DFT results

BaRu2Sb2S (space group P4/mmm) / PET-OMat-S (machine-learned potential) / lowest optical phonon at the zone centre (negative if imaginary): -207.6 cm⁻¹
ordered TiSe₁.₅Te₀.₅ (space group P3m1), ε_biax = +1% in the (0001) plane / LAK / density of states at the Fermi level: 0.356 states/eV per atom
ordered Ge₀.₂₅Si₀.₇₅O₂ (space group P2/m), (001)-plane biaxial strain: +2%, cell clamped out of plane / DFT-PBE / mean distance to the nearest neighbour: 1.827 Å / shortest distance from Si to its first shell of neighbours: 1.804 Å / longest distance from Si to its first shell of neighbours: 1.857 Å
LiLaTi₂O₆ (space group I4̄2m) / BLYP / calculated smallest direct gap: 1.995 eV
Rb₂Pd₃Se₄ (space group Fddd), uniaxial strain ∥ [010]: +1% / DFT-PBEsol / energy relative to the unstrained cell: 0.195 meV/atom / uniaxial stress, positive in tension: 0.285 GPa
TaNbO₅ (space group Pm) / PET-OMat-S (machine-learned potential) / volume: 14 Å³ per atom
WMoAl10 (space group P312), at 16 GPa / DFT-r2SCAN / volume: 14 Å³ per atom
zincblende AlP, ε_biax = +0.5% in the (110) plane / DFT-HSE06 / calculated smallest direct gap: 4.113 eV [observed: unstrained AlP (zincblende, F-43m): smallest direct gap 3.62 eV (300 K, excitonic gap, photoluminescence)]
TaTe₂ (space group P6₃/mmc) / DFT (LDA) (remark: doubtful: it includes the strain energy of another functional's geometry) / energy relative to the C2/m structure: 49.62 meV/atom
Ba₃BPO₇ (space group P6₃mc), ε = +1.5% along [0001], all other strain components zero / DFT-r2SCAN / energy relative to the unstrained cell: 1.068 meV/atom / uniaxial stress, positive in tension: 1.803 GPa
LiBO2 (space group P21/c), -2.25% uniaxial strain along [001], other dimensions held / DFT-PBEsol / mean distance to the nearest neighbour: 1.493 Å / shortest distance from Li to its first shell of neighbours: 1.914 Å / longest distance from Li to its first shell of neighbours: 1.968 Å
CsAu₃Se₂ (space group P3̄m1), ε_biax = -2.25% in the (101̄0) plane / DFT-PBEsol / volume: 29 Å³ per atom [observed: unstrained CsAu3Se2 (P-3m1): volume 29.64 Å³/atom (diffraction)]
HfNb₅CN₅ (space group P3m1), external pressure of 8 GPa / DFT-r2SCAN / lattice constant a: 3.125 Å / lattice constant c: 15.21 Å / density: 9.360 g/cm³ / mean distance to the nearest neighbour: 2.182 Å
Be₂Zn₂S₃Se (space group P3m1) / DFT (LDA) / mean electron mass: 0.24 electron masses
Na2Be3S4 (space group P-6m2), -1.2% biaxial strain in the (0001) plane / DFT-PBEsol (remark: doubtful) / hole mass (harmonic mean over directions): 0.693 m_e
ordered GeS₀.₅Se₀.₅ (space group P2₁/m), ε = +1.5% along [010], all other strain components zero / GLLB-SC (remark: doubtful) / mean electron mass: 0.29 electron masses
WNbAl₆ (space group C2/m) / DFT-PBEsol / density of states within about 0.2 eV of the Fermi level: 0.416 states/eV per atom
CdMnS₂ (space group Cm) / PET-OMat-S (machine-learned potential) / shear modulus (Hill average): 15.77 GPa / Young's modulus (Hill average): 43.26 GPa / Poisson's ratio (Hill average): 0.372 / longitudinal speed of sound in a polycrystal: 4.397 km/s / transverse speed of sound in a polycrystal: 1.986 km/s / elastic Debye temperature: 231.0 K
TiTaWCo₉ (space group P3m1), uniaxial strain ∥ [0001]: -1.2% / DFT-PBEsol / density of states within about 0.4 eV of the Fermi level: 1.060 states/eV per atom / energy relative to the unstrained cell: 2.542 meV/atom / uniaxial stress, positive in tension: -5.893 GPa
TiZn₂ (space group P6₃/mmc) / DFT-PBE / spin polarisation near the Fermi level: -11.86 % / largest spin moment on one atom: 0.897 μB
InGa₂As₃ (space group Imm2), ε = +4.5% along [001], all other strain components zero / GFN1-xTB (tight binding) / lowest optical phonon at the zone centre (negative if imaginary): 42.83 cm⁻¹
ZrPtS₂Se₂ (space group Pm) / PBE+D3(BJ) / bulk modulus: 43 GPa
Y2Co12Ge7 (space group P-6) / DFT-PBE / volume: 14 Å³ per atom
NaSr₃VO₆ (space group R3̄c) / DFT-r2SCAN / calculated gap between filled and empty bands at the mesh's k-points, which can be wider than the band gap (0 if under 0.1 eV): 2.06 eV